With PBEsol, we obtain for tricalcium diphosphide [P-3m1] (-1% [11-20] uniaxial strain) a unit cell dimension a of 4.686 Å, a lattice parameter c of 6.703 Å, a ρ_calc of 2.381 g cm⁻³, an average nearest-neighbor distance ⟨d_NN⟩ of 2.853 Å, a minimum first-shell coordination distance d_min of Ca of 2.796 Å and a longest Ca–X distance (X = first-shell neighbor) of 3.509 Å. Measurements on unstrained Ca3P2 (trigonal, R3m) find a density of 2.51 g/cm³.

Calculations on cassiterite (tin(IV) oxide) (at p = 5 GPa) with PBEsol yield a unit cell dimension a of 4.724 Å, a lattice parameter c of 3.203 Å, a ρ_calc of 7.003 g cm⁻³, an average nearest-neighbor distance ⟨d_NN⟩ of 2.043 Å and a mean bond length between the Sn site and its 6 nearest neighbours of 2.055 Å. Measurements on SnO2 (cassiterite, P42/mnm) at ambient pressure find a density of 6.99 g/cm³ (gem-quality mineral). Measurements on SnO2 (rutile, P42/mnm) at ambient pressure find a = 4.737, c = 3.186 Å (low temperature).

Calculations on ordered Mg0.25Cd0.25Zn0.5S [Amm2] (+1.2% isotropic strain within the (010) plane) with r²SCAN yield a unit cell dimension a of 3.972 Å, a unit cell dimension b of 7.771 Å, a lattice parameter c of 11.40 Å, a ρ_calc of 3.735 g cm⁻³, an average nearest-neighbor distance ⟨d_NN⟩ of 2.391 Å and a minimum first-shell coordination distance d_min of Cd of 2.527 Å.

With PBE, we obtain for Na2LiClBr2 [P3m1] (-1% biaxial strain in the (0001) plane) a unit cell dimension a of 4.016 Å, a lattice parameter c of 10.10 Å, a ρ_calc of 2.921 g cm⁻³, an average nearest-neighbor distance ⟨d_NN⟩ of 2.825 Å, a minimum first-shell coordination distance d_min of Cl of 2.726 Å and a longest Cl–X distance (X = first-shell neighbor) of 2.840 Å.

With r²SCAN, we obtain for ordered Hf0.25Zr0.5Ti0.25O2 [C222] (ordered C222 structure with 100% unlike-atom pairs) a unit cell dimension a of 5.574 Å, a unit cell dimension b of 10.42 Å, a lattice parameter c of 5.580 Å, a ρ_calc of 5.503 g cm⁻³ and an average nearest-neighbor distance ⟨d_NN⟩ of 2.012 Å.

Calculations on AgZnCrF6 [P42nm] with PBE+U yield a unit cell dimension a of 5.029 Å and a lattice parameter c of 9.725 Å.

Calculations on ferroelectric LiNbO3 [R3c] with PBE yield a unit cell dimension a of 5.186 Å, a lattice parameter c of 14.00 Å, a ρ_calc of 4.517 g cm⁻³, an average nearest-neighbor distance ⟨d_NN⟩ of 1.924 Å, a minimum first-shell coordination distance d_min of O of 1.885 Å and a longest O–X distance (X = first-shell neighbor) of 2.264 Å. In experiments on it, a = 5.15, c = 13.863 Å (ferroelectric, single crystal, hexagonal axes) and the density is 4.64 g/cm³ (trigonal, X-ray density).

With PBE, we obtain for TiV2WN4 [Pmm2] (+0.8% biaxial strain in the (001) plane) a unit cell dimension a of 2.841 Å, a unit cell dimension b of 5.500 Å, a lattice parameter c of 4.845 Å, a ρ_calc of 8.547 g cm⁻³, an average nearest-neighbor distance ⟨d_NN⟩ of 2.113 Å and a minimum first-shell coordination distance d_min of W of 2.094 Å.

With PBEsol, we obtain for O4RuTi [Cmmm] a unit cell dimension a of 6.441 Å, a unit cell dimension b of 6.465 Å, a lattice parameter c of 3.008 Å, a ρ_calc of 5.646 g cm⁻³, an average nearest-neighbor distance ⟨d_NN⟩ of 1.954 Å and a minimum first-shell coordination distance d_min of Ti of 1.955 Å.

With PBEsol, we obtain for silicon(IV) oxide [C2] a unit cell dimension a of 7.626 Å, a unit cell dimension b of 11.99 Å, a lattice parameter c of 4.932 Å, a ρ_calc of 1.934 g cm⁻³, an average nearest-neighbor distance ⟨d_NN⟩ of 1.621 Å and a lattice parameter β (conventional cell) of 113.8 degrees. As measured, SiO2 (hexagonal) has a density of 2650 kg/m³ (298 K).

With PBEsol, we obtain for a two-dimensional crystal of arsenic (uniaxially strained in-plane by +1%, normal to a shortest lattice vector) a unit cell dimension a of 3.714 Å, a unit cell dimension b of 4.409 Å, an average nearest-neighbor distance ⟨d_NN⟩ of 2.455 Å, a height difference Δz between the highest and lowest atoms of 2.398 Å, a minimum first-shell coordination distance d_min of As of 2.455 Å and a longest As–X distance (X = first-shell neighbor) of 2.504 Å.

Calculations on NaNbS3 [R3c] with PBEsol yield a unit cell dimension a of 6.656 Å, a lattice parameter c of 16.39 Å, a ρ_calc of 3.360 g cm⁻³ and an average nearest-neighbor distance ⟨d_NN⟩ of 2.391 Å.

Calculations on Sr3Ni2MoO9 [P63/mmc] with PBE+U yield a unit cell dimension a of 5.545 Å and a lattice parameter c of 14.01 Å.

With PBE+U, we obtain for Co2Nb2O9Zn2 [P-3c1] a unit cell dimension a of 5.252 Å and a lattice parameter c of 14.34 Å.

Calculations on B2 AuMn with PBE yield a unit cell dimension a of 3.205 Å, a ρ_calc of 12.71 g cm⁻³, an average nearest-neighbor distance ⟨d_NN⟩ of 2.776 Å, a minimum first-shell coordination distance d_min of Mn of 2.776 Å and a longest Mn–X distance (X = first-shell neighbor) of 2.776 Å. In the lab, it shows a = 3.255 Å (β, CsCl type).

Calculations on lithium manganese dioxide [P2/c] (at p = 2 GPa) with PBE yield a unit cell dimension a of 2.792 Å, a unit cell dimension b of 5.708 Å, a lattice parameter c of 5.400 Å, a ρ_calc of 4.232 g cm⁻³, an average nearest-neighbor distance ⟨d_NN⟩ of 1.945 Å and a minimum first-shell coordination distance d_min of Li of 2.036 Å. In the lab, LiMnO2 (orthorhombic, Pmmn) at ambient pressure shows a density of 4.2 g/cm³.

Calculations on CoNiO6Ti2 [R3] with PBE yield a unit cell dimension a of 5.076 Å, a lattice parameter c of 13.89 Å, a ρ_calc of 4.972 g cm⁻³, an average nearest-neighbor distance ⟨d_NN⟩ of 1.919 Å, a minimum first-shell coordination distance d_min of Ni of 2.060 Å and a longest Ni–X distance (X = first-shell neighbor) of 2.101 Å.

Calculations on ordered Zr0.5Ti0.5Ge [Amm2] (-1% isotropic strain within the (001) plane) with LDA yield a unit cell dimension a of 7.359 Å, a unit cell dimension b of 3.741 Å, a lattice parameter c of 4.793 Å, a ρ_calc of 7.157 g cm⁻³, an average nearest-neighbor distance ⟨d_NN⟩ of 2.595 Å and a minimum first-shell coordination distance d_min of Zr of 2.704 Å.

With PBEsol, we obtain for Ruddlesden–Popper dipotassium nickel tetrafluoride a unit cell dimension a of 4.005 Å, a lattice parameter c of 12.94 Å, a ρ_calc of 3.407 g cm⁻³ and an average nearest-neighbor distance ⟨d_NN⟩ of 2.172 Å. Experimentally, it has a = 4.008, c = 13.064 Å (powder, 298 K, X-ray diffraction).

Calculations on SnGeSi2O8 [C2] with r²SCAN yield a unit cell dimension a of 7.114 Å, a unit cell dimension b of 7.089 Å, a lattice parameter c of 7.184 Å, a ρ_calc of 3.442 g cm⁻³, an average nearest-neighbor distance ⟨d_NN⟩ of 1.660 Å and a lattice parameter β (conventional cell) of 90.11 degrees.

With PBE, we obtain for CoGeNiSi [Pmc21] (-1.5% isotropic strain within the (100) plane) a unit cell dimension a of 3.348 Å, a unit cell dimension b of 5.817 Å, a lattice parameter c of 5.205 Å, a ρ_calc of 7.152 g cm⁻³, an average nearest-neighbor distance ⟨d_NN⟩ of 2.302 Å and a minimum first-shell coordination distance d_min of Si of 2.286 Å.

Calculations on ordered Ge0.75Si0.25 [P-6m2] with PBEsol yield a unit cell dimension a of 3.966 Å, a lattice parameter c of 13.01 Å, a ρ_calc of 4.610 g cm⁻³ and an average nearest-neighbor distance ⟨d_NN⟩ of 2.418 Å.

With PBE, we obtain for Ir2NbO8Ti [Cmmm] (at p = 4 GPa) a unit cell dimension a of 6.513 Å, a unit cell dimension b of 6.525 Å, a lattice parameter c of 6.233 Å, a ρ_calc of 8.188 g cm⁻³ and an average nearest-neighbor distance ⟨d_NN⟩ of 1.993 Å.

With PBE+D3(BJ), we obtain for AuInSSe [Pmm2] a unit cell dimension a of 4.204 Å, a unit cell dimension b of 4.270 Å, a lattice parameter c of 4.992 Å, a ρ_calc of 7.836 g cm⁻³ and an average nearest-neighbor distance ⟨d_NN⟩ of 2.642 Å.

With rev-vdW-DF2, we obtain for ordered PdSe1.5S0.5 [P21] (-0.5% [010] uniaxial strain) a unit cell dimension a of 5.773 Å, a unit cell dimension b of 5.845 Å, a lattice parameter c of 7.433 Å, a ρ_calc of 6.380 g cm⁻³, an average nearest-neighbor distance ⟨d_NN⟩ of 2.355 Å and a minimum first-shell coordination distance d_min of S of 2.279 Å.

Calculations on MnAlO3 [P-1] (+1.2% biaxial strain in the (001) plane) with PBE yield a unit cell dimension a of 4.871 Å, a unit cell dimension b of 5.006 Å, a lattice parameter c of 5.172 Å, a ρ_calc of 4.402 g cm⁻³, an average nearest-neighbor distance ⟨d_NN⟩ of 1.884 Å and a minimum first-shell coordination distance d_min of Mn of 1.879 Å.

With PBEsol, we obtain for O6SnSr2Ti [I4/m] (+0.75% [001] uniaxial strain) a unit cell dimension a of 5.572 Å, a lattice parameter c of 8.090 Å, a ρ_calc of 5.788 g cm⁻³, an average nearest-neighbor distance ⟨d_NN⟩ of 2.094 Å, a minimum first-shell coordination distance d_min of Ti of 1.950 Å and a longest Ti–X distance (X = first-shell neighbor) of 1.974 Å.

With PBEsol, we obtain for ordered CdS0.75Se0.25 [Pm] a unit cell dimension a of 9.901 Å, a unit cell dimension b of 4.168 Å, a lattice parameter c of 9.912 Å, a ρ_calc of 5.082 g cm⁻³, an average nearest-neighbor distance ⟨d_NN⟩ of 2.535 Å and a lattice parameter β (conventional cell) of 93.50 degrees.

With PBE, we obtain for Cs2HgO2 [I4/mmm] (+2% isotropic strain within the (001) plane) a unit cell dimension a of 4.633 Å, a lattice parameter c of 14.44 Å, a ρ_calc of 5.339 g cm⁻³, an average nearest-neighbor distance ⟨d_NN⟩ of 2.346 Å, a minimum first-shell coordination distance d_min of O of 2.001 Å and a longest O–X distance (X = first-shell neighbor) of 2.001 Å. In experiments on unstrained Cs2HgO2 (I4/mmm), a = 4.35, c = 14.51 Å (diffraction).

Calculations on ordered Mg0.6Cd0.4O [I4/mmm] with PBEsol yield a unit cell dimension a of 3.170 Å, a lattice parameter c of 22.23 Å, a ρ_calc of 5.616 g cm⁻³, an average nearest-neighbor distance ⟨d_NN⟩ of 2.160 Å, a minimum first-shell coordination distance d_min of Mg of 2.044 Å and a longest Mg–X distance (X = first-shell neighbor) of 2.268 Å.

Calculations on 4H-Ge [P63/mmc] with PBE yield a unit cell dimension a of 4.070 Å, a lattice parameter c of 13.32 Å, a ρ_calc of 5.052 g cm⁻³ and an average nearest-neighbor distance ⟨d_NN⟩ of 2.489 Å. Measurements on it find a = 3.99, c = 13.107 Å (4-layer polytype, powder X-ray diffraction refinement). Measurements on Ge (cubic, Fd-3m) find a density of 5.323 g/cm³ (298 K).

Calculations on Sr2RuFeO6 [P4/mmm] with PBEsol yield a unit cell dimension a of 5.514 Å, a lattice parameter c of 3.797 Å, a ρ_calc of 6.159 g cm⁻³, an average nearest-neighbor distance ⟨d_NN⟩ of 2.078 Å, a minimum first-shell coordination distance d_min of Sr of 2.721 Å and a longest Sr–X distance (X = first-shell neighbor) of 2.757 Å.